First-principles data

formula & symmetry & system & theory & result & experiment \\
\hline
Cs4Pt2S2TeSe & Cm & at 4 GPa & r²SCAN+D3(BJ)-ATM & calculated smallest direct gap 1.527 eV & - \\
rhombohedral CaSnO3 & R3c & - & PBEsol0 & calculated smallest direct gap 5.121 eV & - \\
ScInSe2 & P63/mmc & +2% biaxial strain in the (0001) plane & HSE06 hybrid DFT & calculated smallest direct gap 1.601 eV; energy relative to the unstrained cell 5.434 meV/atom; mean in-plane stress, positive in tension 1.659 GPa & - \\
trigonal ordered Sn2PbSe0.5Te2.5 & P3m1 & - & B1WC & calculated smallest direct gap 0.524 eV & - \\
wolframite-type MgWO4 & - & (001) plane strained biaxially by +2%, remaining dimensions unchanged & r²SCANh & calculated smallest direct gap 4.768 eV & unstrained MgWO4 (wolframite, monoclinic, P2/c): band gap = 4.06 eV \\
monoclinic ordered ZnS0.6Te0.4 & C2 & - & HSE06 hybrid DFT & calculated smallest direct gap 2.471 eV & - \\
orthorhombic Cu2HgZrSe2Te2 & Fmm2 & (100) plane strained biaxially by +2%, remaining dimensions unchanged & HSE06 hybrid DFT & calculated smallest direct gap 1.138 eV; energy relative to the unstrained cell 7.494 meV/atom; mean in-plane stress, positive in tension 2.070 GPa & - \\
MgZnO2 & C2/m & -3% uniaxial strain along [010] & AM05+U & calculated smallest direct gap 3.174 eV & MgZnO2 (alloy, P63mc): band gap = 4.5 eV (film) \\
NiAs-type BaO & P63/mmc & under uniaxial strain of +2.4% in the [1-100] direction & B3LYP & calculated smallest direct gap 4.244 eV; energy relative to the unstrained cell 2.767 meV/atom; uniaxial stress, positive in tension 1.730 GPa & unstrained BaO (NaCl type, Fm-3m): smallest direct gap = 3.98 eV (single crystal, 2 K, direct gap at X point) \\
trigonal ScInGaN3 & P3m1 & under uniaxial strain of +0.75% in the [0001] direction & LDA (VWN) & calculated smallest direct gap 1.619 eV & - \\
monoclinic MgCd5S4Se2 & Cm & - & HISS & calculated smallest direct gap 2.610 eV & - \\
Zn3Cd3Se2Te4 & P3m1 & - & MN12-L & calculated smallest direct gap 0.176 eV & - \\